Computed values

When GeH₂Br₂ (C2/c) is calculated with HSE06+D3, the effective mass of electrons is 0.64 m_e.
We ran LAK on Cu₂Bi (P6₃/mmc) (remark: doubtful: it includes the strain energy of another functional's geometry) and found that its formation energy per atom is 0.47 eV per atom.
When YNaO₂ (P6₃/mmc) is calculated with PBEsol, the frequency of the lowest Γ-point optical mode (negative values denote imaginary frequencies) is -91.74 1/cm, the average electronic part of the relative permittivity is 3.665 and the isotropically averaged refractive index n(λ → ∞) is 1.914.
We ran SevenNet-l3i5 (machine-learned potential) on YIn₂As₃ (I4/mmm) and found that its second-order elastic constant C44 is 9.92 GPa, its Voigt-Reuss-Hill Poisson ratio ν_VRH is 0.352, its polycrystalline P-wave velocity is 3.718 km/s, its speed of sound (shear waves, polycrystal) is 1.778 km/s and its Debye temperature from elastic constants is 205.3 K.
When SiBi₄Se₇ (P-3m1) is calculated with BEEF-vdW, the volume is 30.3 A^3/atom.
When BeMg₂SeTe₂ (Imm2) (+2.4% biaxial strain parallel to (010), zero out-of-plane strain) is calculated with r²SCAN, the median optical transition energy E_med is 5.688 eV, the strain energy E_s is 9.755 meV/atom and the mean in-plane stress σ_∥ (positive = tensile) is 2.289 GPa.
When ZrSe (P6₃/mmc) is calculated with r²SCAN, the volume is 20.0 A^3/atom.
When Pd2Zn3 (P-3m1) is calculated with MACE-MPA-0 (machine-learned potential) (remark: without LO-TO splitting), the ω_max(Γ) is 190 1/cm.
When HfMo₅ (Cmmm) (lattice parameters set to TiMo₅ values) is calculated with r²SCAN, the calculated VBM–CBM gap is 0.00 eV.
We ran MS1 on AuPt₅ (C2/m) (pressurized to 16 GPa) and found that its volume is 14.4 A^3/atom.
We ran r²SCAN on Rb2GeSb2 (Ibam) and found that its volume is 40.6 A^3/atom.
We ran r²SCAN on Au₂ZnSnS₄ (I-42m) and found that its volumetric mass density is 6.499 g cm⁻³, its average nearest-neighbor distance is 2.404 Å, its length of lattice vector a is 5.536 Å and its mean distance d_avg of the 4 nearest atoms from the Au site is 2.498 Å.
We ran HSE06 on Cu₂Ga₂STe₃ (P1) (ordered P1 structure with 50% unlike-atom pairs) and found that its length of lattice vector a is 5.912 Å, its cell parameter along the b axis is 5.879 Å, its unit cell dimension c is 7.189 Å, its volumetric mass density is 5.604 g cm⁻³ and its average nearest-neighbor distance is 2.434 Å.
When TaV₂MoO₆ (R3) is calculated with MS2 (remark: doubtful: the cells may differ in a second way, such as a distortion that only some of them made, so their differences needn't come from the stated change), the total magnetic moment per atom is 0.50 μB per atom.
When ilmenite-type LiNbO3 (R-3) (+2.25% uniaxial strain along [1-100]) is calculated with HSE06 (remark: doubtful), the m_h* (harmonic average over directions) is 1.765 m_e.
When Mn4P2O9 (Pnma) is calculated with PBEsol, the formation energy per atom is -1.80 eV per atom.
When AgH2OCl (Pmma) is calculated with HSE06 (remark: doubtful: it relaxed to a cell whose proportions differ from the given one's by over 8%), the volume is 14.6 A^3/atom.
We ran r²SCAN+D3(BJ) on C₃H₆N₆O₅ (P2₁/c) (pressurized to 6 GPa) and found that its length of lattice vector a is 9.616 Å, its cell parameter along the b axis is 6.923 Å, its unit cell dimension c is 9.830 Å, its volumetric mass density is 2.159 g cm⁻³, its average nearest-neighbor distance is 1.176 Å and its shortest N–neighbor distance in the first coordination shell is 1.008 Å. When C3H6N6O5 (P21/c) is measured, a = 10.165, b = 7.812, c = 9.959 Å (173 K, X-ray diffraction, on the paper's own axes).
When gamma-MnS is calculated with mBEEF (remark: not the ground state), the maximum atom-resolved spin moment is 4.520 μ_B. In the lab, it shows an ordered moment of 5 μB (wurtzite, for Mn).
We ran HSE06+BSE on In₂F₃ (C2/m) (+0.75% equibiaxial strain in (001)) and found that its E_b (lowest direct exciton) is 0.541 eV and its lowest bright exciton energy is 2.380 eV.
We ran SCC-DFTB+LJ (tight binding) on C₂₀H₁₄S₂ (P2₁/c) (pressurized to 2 GPa) (remark: doubtful) and found that its effective mass of electrons is 7.20 m_e.
We ran SevenNet-l3i5 (machine-learned potential) on Zr3NiGa2Al3 (P-62m) and found that its formation energy per atom is -0.68 eV per atom.
When LiLa₂OsO₆ (P2₁/c) is calculated with PBEsol, the length of lattice vector a is 5.505 Å, the cell parameter along the b axis is 5.709 Å, the unit cell dimension c is 9.530 Å, the volumetric mass density is 7.731 g cm⁻³, the average nearest-neighbor distance is 2.064 Å and the lattice angle β of the conventional cell is 125.0 degrees. When it is measured, a = 5.561, b = 5.657 Å (295 K, powder X-ray diffraction, on the paper's own axes).
When Ti2N2Te (P-3m1) is calculated with HSE06, the calculated VBM–CBM gap is 0.00 eV.
When Mg₂RhIn (Cmcm) (under +2.4% shear between [001] and [010]) is calculated with r²SCAN, the average nearest-neighbor distance is 2.808 Å, the shortest Mg–neighbor distance in the first coordination shell is 2.781 Å and the longest Mg–X distance (X = first-shell neighbor) is 3.065 Å.
We ran r²SCAN+D3(BJ) on Zr₂NbReS₈ (Imm2) (uniaxially strained by -0.75% along [001]) and found that its length of lattice vector a is 3.384 Å, its cell parameter along the b axis is 24.65 Å, its unit cell dimension c is 5.809 Å, its volumetric mass density is 4.922 g cm⁻³, its average nearest-neighbor distance is 2.458 Å and its shortest Nb–neighbor distance in the first coordination shell is 2.487 Å.
When Lu2WMo (P4mm) is calculated with r²SCAN, the DOS within ~0.2 eV of E_F is 0.701 states/eV per atom and the average Fermi velocity is 3.768 10⁵ m/s.
When SnPb₅S₂Se₄ (C2/m) is calculated with PET-MAD-S 1.6 (machine-learned potential), the formation energy per atom is -0.64 eV per atom.
We ran LDA on ordered Ta₀.₅Nb₀.₅Co₂ (P6₃mc) (NM calculation) (remark: doubtful: it includes the strain energy of another functional's geometry) and found that its total energy with respect to the ferromagnetically initialised solution is -0.17 meV per Co atom.
When PbMgSeTe (P2/m) is calculated with optPBE-vdW (remark: doubtful: it includes the strain energy of another functional's geometry), the formation energy per atom is -0.74 eV per atom.
When Pd₆AlSb (Amm2) is calculated with PET-OMAD-S (machine-learned potential), the bulk elastic modulus is 170 GPa.
When ordered Ge₀.₅Si₀.₅O₂ (P-42₁m) is calculated with HSE06@PBE, the calculated VBM–CBM gap is 4.96 eV.